* CrB-type YSi [Cmcm], -1.5% uniaxial strain along [010]: WC volume per atom 20.9 Å^3/atom
* NiAs-type ScTe, under uniaxial strain of +1% in the [1$\bar{1}$00] direction: DFT-LDA volume per atom 24.1 Å^3/atom
* WSeTe [Pm]: r²SCAN+D3(BJ) volume per atom 23.5 Å^3/atom
* TiHf2B6 [P6/mmm]: r²SCAN-L volume per atom 9.5 Å^3/atom
* HgRhF$_{6}$ [R$\bar{3}$]: DFT (PBEsol) volume per atom 14.0 Å^3/atom
* MgZrIrCo [F$\bar{4}$3m], biaxially strained by -1.5% in the (110) plane: r2SCAN meta-GGA volume per atom 15.2 Å^3/atom
* A15 Fe [Pm-3n], +2.4% biaxial strain in the (001) plane: MEAM (force field) volume per atom 12.4 Å^3/atom [experiment: unstrained Fe (Im-3m): volume = 11.64 Å³/atom (10 K, diffraction)]
* ordered Mg$_{0.25}$Cd$_{0.5}$Hg$_{0.25}$S [I$\bar{4}$2m], biaxially strained by -1% in the (001) plane: r2SCAN meta-GGA volume per atom 24.7 Å^3/atom
* ordered AlP$_{0.5}$As$_{0.5}$ [R$\bar{3}$m]: GFN1-xTB (tight binding) volume per atom 16.8 Å^3/atom
* BeZnGe$_{2}$As$_{4}$ [I$\bar{4}$], under uniaxial strain of -1% in the [110] direction: DFT (PBEsol) volume per atom 20.8 Å^3/atom
* Zn$_{2}$HfO$_{4}$ [Cmmm]: r2SCAN meta-GGA volume per atom 11.9 Å^3/atom
* Au$_{2}$B [P6$_{3}$/mmc]: DFT-LDA volume per atom 13.7 Å^3/atom
* IrRhPt$_{4}$Al$_{6}$ [I4/mmm]: BEEF-vdW volume per atom 14.6 Å^3/atom
* Ti2TaMoNb2C6 [C2]: PET-MAD-S 1.6 (machine-learned potential) volume per atom 10.7 Å^3/atom
* CaSe$_{2}$ [C2/c]: PET-OMat-S (machine-learned potential) volume per atom 26.6 Å^3/atom
* ordered Sn$_{0.5}$Si$_{0.5}$O$_{2}$ [P1]: MACE-MPA-0+D3(BJ) (machine-learned potential) volume per atom 18.7 Å^3/atom
* GePb8C [R3m]: r2SCAN meta-GGA volume per atom 35.0 Å^3/atom
* ordered Hf$_{0.5}$Zr$_{0.5}$Ni$_{2}$Al [P$\bar{6}$m2]: HSE12s+SOC volume per atom 14.2 Å^3/atom
* SrCaPd2Zn [Imm2]: r2SCAN meta-GGA volume per atom 22.6 Å^3/atom
* 1T-CrTe$_{2}$ [P$\bar{3}$m1]: DFT-LDA volume per atom 23.1 Å^3/atom
* VSi2 [Fddd], -1.5% biaxial strain in the (100) plane: vdW-DF2 volume per atom 13.2 Å^3/atom [experiment: unstrained VSi2 (P6422): volume = 12.82 Å³/atom (diffraction)]
* MgCdHg$_{4}$Te$_{6}$ [P3m1]: GAM volume per atom 38.7 Å^3/atom
* Rh$_{5}$Ni [P4/mmm], pressurized to 4 GPa: SG4 volume per atom 12.8 Å^3/atom
* CdPdAu$_{6}$ [I4/mmm], pressurized to 6 GPa: rVV10 volume per atom 17.7 Å^3/atom